Zn4Pd2GaAl in P-6m2, #187 by SevenNet-l3i5 (machine-learned potential) -> lowest optical phonon frequency at Γ (imaginary shown as negative) 35.34 1/cm
In5GaSe3S3 in P3m1, #156 by r²SCAN+rVV10 -> calculated minimum direct band gap 0.960 eV
MgAg2SiTe4 in I-42m, #121, -3% (100) biaxial strain, out-of-plane dimension fixed by B1WC -> calculated minimum direct band gap 1.532 eV
Ta4Nb in P-1, #2 by DFT (r2SCAN) -> a-axis length 3.306 Å, lattice parameter b 5.474 Å, c 5.487 Å, ρ_calc 15.01 g/cm3, mean distance to the closest neighbouring atom 2.840 Å, average distance d_avg from Nb to the 8 nearest atoms 2.842 Å
GeSe (germanium selenide) in I4/mmm, #139, external pressure of 2 GPa by optB88-vdW (remark: without LO-TO splitting) -> maximum zone-center phonon frequency (no LO-TO splitting) 190 1/cm [experimental value: GeSe (gamma, hexagonal layered, P63mc) at ambient pressure: highest zone-centre phonon = 269 cm⁻¹ (Raman spectroscopy)]
TaGe2 in P4/nmm by DFT (PBEsol) -> volume per atom 16.6 Å3/atom [experimental value: TaGe2 (P6222): volume = 15.79 Å³/atom (diffraction)]
β-tellurium trioxide by GW (G₀W₀@HSE06) -> calculated band gap E_g 3.84 eV [experimental value: band gap = 3.25 eV (VF3-type rhombohedral (phase I, beta-TeO3), powder)]
LaCr2Si2C in P4/mmm, #123, +0.5% [001] uniaxial strain by DFT (PBEsol) (remark: without LO-TO splitting) -> maximum zone-center phonon frequency (no LO-TO splitting) 554 1/cm
Mo2AuC in R-3m, #166 by MACE-MPA-0 (machine-learned potential) -> single-crystal elastic constant C44 63.25 GPa, ν (Hill average) 0.326, longitudinal sound velocity v_l (polycrystalline) 4.281 km s⁻¹, shear sound speed (polycrystalline) 2.176 km s⁻¹, Θ_D (elastic) 302.1 K
Cd2Mg2SeTe3 in P3m1, #156, +1.5% [1-100]/[11-20] shear strain by DFT (PBEsol) -> lowest optical phonon frequency at Γ (imaginary shown as negative) 22.82 1/cm
BaAg2SiTeS2Se in Cm, #8 by r²SCAN+D3(BJ) (remark: doubtful: it includes the strain energy of another functional's geometry) -> ΔE_f -0.92 eV/atom
HfSnO4 in Cmmm by AM05 -> calculated minimum direct band gap 2.333 eV
Nb3MoS8 in R3m, #160 by r²SCAN+D3(BJ) (remark: without LO-TO splitting) -> maximum zone-center phonon frequency (no LO-TO splitting) 400 1/cm
Ba2GaNbO6 in Fm-3m, #225, +3% (111) biaxial strain, out-of-plane dimension fixed by DFT (PBEsol) -> ε_s 66.1
RbCuCl2 in C2/m, #12 by DFT (r2SCAN) -> volume per atom 40.3 Å3/atom
Ru3RhSn8 in P422, #89, (100) biaxial strain, ε = +2% by hybrid DFT (HSE06) -> DOS within ~0.4 eV of E_F 0.408 states/eV per atom, strain energy 11.33 meV atom⁻¹, mean biaxial stress (tension positive) 4.537 GPa